We ran PBE on gallium at the germanium position in GeSi₂C₂Sn in #156 (sublattice concentration 1/9) and found that its electronic density of states near the Fermi level (within about 0.4 eV) is 0.126 states/eV per atom. We ran r2SCAN+D3(BJ) on chlorine at the sulfur position (site 2 of 4) in WSSe in #156 (sublattice concentration 1/12) (remark: doubtful) and found that its net magnetic moment of the simulation cell (spin only) is 0.998 μ_B. When the (0001) surface of beta-Sn3N4 in P63/m (8.6 Å film) is calculated with LDA, the ionization potential is 6.04 eV. When Sn3N4 (Fd-3m) is measured, the ionisation energy is 5.9 eV (film). We ran PBE on Li₂SbNbO₆ (11-20) in #148 (slab thickness = 10.4 Å) and found that its average nearest-neighbor distance ⟨dNN⟩ is 1.937 Å, its film thickness (nucleus to nucleus) is 9.925 Å and its shortest interatomic contact is 1.773 Å. When NbIrSi (001) in #62 (slab thickness = 10.9 Å) is calculated with PBEsol, the E_vac − EF is 4.38 eV. When a neutral vacancy on the titanium sublattice (next to 3 C and 3 N) in Ti₄CN₃ in #166 (32-atom simulation cell, with respect to the elemental phases) is calculated with SevenNet-0 (machine-learned potential), the defect formation enthalpy ΔHf is 5.08 eV. When a sheet of Sb₂SeTe₂ in #160 (thickness 1 layer) is calculated with LDA (remark: doubtful), the CBM depth below vacuum is 4.89 eV. When a neutral mercury antisite on the cadmium site in CdHgZn₂S₄ in #8 (in-plane strain: +1% biaxial, plane: (10-10), cell size: 32 atoms, μi = μi(pure element)) is calculated with r2SCAN, the defect formation enthalpy ΔHf is 1.21 eV. We ran rVV10 on FeI2 in P-3m1 and found that its electronic density of states near the Fermi level (within about 0.4 eV) is 0.974 states/eV per atom, its spin polarization P close to the Fermi level is -80.50 % and its maximum atom-resolved spin moment is 3.423 μ_B. As measured, it has an ordered moment of 3.7 μB (for Fe). When CrFe₂ (10-10) in #164 (slab thickness = 13.7 Å) is calculated with PBEsol, the E_vac − EF is 4.56 eV. When YTaO₄ in #119 is calculated with MS2, the harmonic mean of the directional hole effective masses is 2.916 mₑ. When B1 NaF is calculated with PET-MAD-S 1.6 (machine-learned potential), the B0 is 54 GPa. Experiment gives NaF (Fm-3m) a bulk modulus of 48.5 GPa. When neutral interstitial oxygen in Hf₂Se₃Te in #11 (24-atom simulation cell, with respect to the elemental phases) is calculated with r2SCAN+rVV10 (remark: doubtful: it includes the strain energy of another functional's geometry), the defect formation enthalpy ΔHf is -2.21 eV. We ran MACE-MPA-0 (machine-learned potential) on CsInO2 in P63/mmc and found that its V/N is 17.6 Å^3/atom. When NbMoAl₁₀ in #149 is calculated with rev-vdW-DF2, the electronic density of states near the Fermi level (within about 0.4 eV) is 0.419 states/eV per atom. When HfGeSi₄N₈ in #82 is calculated with MACE-MPA-0 (machine-learned potential), the V/N is 11.0 Å^3/atom.